First-principles data

formula & symmetry & system & method & volume [Å³ per atom] & expt. \\
\hline
calcium tin nitride CaSnN2 & R-3m & - & GGA-PBEsol & 18.7 & - \\
B2 TiFe & - & - & GGA-PBEsol & 12.4 & volume 13.18 Å³/atom (diffraction) \\
cubic perovskite CsCaF3 & Pm-3m & - & MS2 & 18.7 & - \\
rock-salt SnTe & - & external pressure of 6 GPa & r2SCAN+SOC & 29.0 & SnTe (Fm-3m) at ambient pressure: volume 31.55 Å³/atom (diffraction) \\